Computed values

Task: estimate the GGA-PBEsol result for AuCu2VSe4 (space group P-42m).
Answer: hole mass (harmonic mean over directions) 0.467 m_e, shear modulus (Hill average) 20.46 GPa, Young's modulus (Hill average) 52.35 GPa, elastic constant C11 74.41 GPa and elastic constant C12 19.97 GPa

Task: estimate the rVV10 result for BrF3Sn2 (space group Cmcm, #63).
Answer: formation energy -2.1 eV per atom

Task: estimate the GGA-PBEsol result for Ag2S3Si (space group Cc, #9).
Answer: volume 20 Å³ per atom

Q: What does AM05 give for MgO2 (space group Pa-3) (-3% biaxial strain in the (001) plane)?
A: The energy relative to the unstrained cell is 16.00 meV/atom and the mean in-plane stress, positive in tension is -9.321 GPa.

Q: What does r²SCAN give for AlMgSr2 (space group P4mm, #99) (remark: doubtful)?
A: The density of states within about 0.2 eV of the Fermi level is 0.746 states/eV per atom.

Task: estimate the bond-order (force field) result for CdZn2Te3 (space group Cc) (-0.75% biaxial strain in the (001) plane).
Answer: volume 29 Å³ per atom

Task: estimate the LDA result for tetragonal S2Si (space group I-42d, #122).
Answer: volume 20 Å³ per atom
In the lab, it shows a volume of 21.34 Å³/atom (diffraction).

Task: estimate the GGA-PBEsol result for Lu7InO12 (space group Pm) (on the lattice of Sc7InO12).
Answer: calculated band gap 2.6 eV

Q: What does r2SCAN+SOC give for C6Ta5W (space group C222, #21)?
A: The formation energy is -0.1 eV per atom.

Task: estimate the PBEsol+DMFT result for CoFe2Mn2Pd (space group P2/m, #10).
Answer: calculated band gap 0.0 eV

Q: What does r²SCAN give for HISeTi (space group R3m, #160)?
A: The electron effective mass is 1.06 electron masses.

Task: estimate the B1WC result for Ca2CdO6Te (space group R3, #146).
Answer: volume 13 Å³ per atom

Task: estimate the HSE result for ordered Ge0.5Si0.5C (space group R3m, #160) (uniaxial strain ε = +0.5% along [0001]).
Answer: calculated smallest direct gap 2.934 eV

Task: estimate the r²SCAN result for ordered MgTe0.25S0.75 (space group P-43m, #215).
Answer: volume 25 Å³ per atom

Task: estimate the PET-OMat-S+D3(BJ) (machine-learned potential) result for AgGaHg2Se4 (space group I-42m, #121).
Answer: volume 27 Å³ per atom

Q: What does r²SCAN give for Cu2ScZr (space group P4mm, #99)?
A: The density of states within about 0.2 eV of the Fermi level is 0.866 states/eV per atom and the mean Fermi velocity is 2.821 10⁵ m/s.

Task: estimate the r²SCAN result for C2O6SrZn (space group R-3, #148) (+0.75% (10-10) biaxial strain).
Answer: lowest optical phonon at the zone centre (negative if imaginary) 83.03 cm⁻¹, mean electronic relative permittivity 2.836 and long-wavelength refractive index (mean over directions) 1.684

Task: estimate the AFQMC result for Li2BaGeO4 (space group I-42m).
Answer: cohesive energy 4.952 eV/atom

Task: estimate the SG4 result for Cd2MgSe4Zn (space group Amm2, #38).
Answer: volume 26 Å³ per atom

Q: What does GGA-PBEsol give for AgGaO8Se2 (space group C2/m, #12) (remark: doubtful)?
A: The hole mass (harmonic mean over directions) is 3.310 m_e.

Task: estimate the MACE-MPA-0 (machine-learned potential) result for CrMo2W (space group F-43m, #216).
Answer: shear modulus (Hill average) 118.3 GPa, Young's modulus (Hill average) 316.7 GPa, elastic constant C11 545.4 GPa, elastic constant C12 217.5 GPa, elastic constant C44 94.85 GPa and Poisson's ratio (Hill average) 0.339

Task: estimate the PET-OMAD-S (machine-learned potential) result for Ga2LiRbS4 (space group I-4, #82) (+3% (100) biaxial strain, out-of-plane dimension fixed).
Answer: energy relative to the unstrained cell 8.807 meV/atom and mean in-plane stress, positive in tension 1.886 GPa

Q: What does r²SCAN give for CuMg3S3Se (space group Cm, #8)?
A: The formation energy is -1.2 eV per atom.

Task: estimate the WC result for BaBiBrO2 (space group I4mm, #107).
Answer: volume 22 Å³ per atom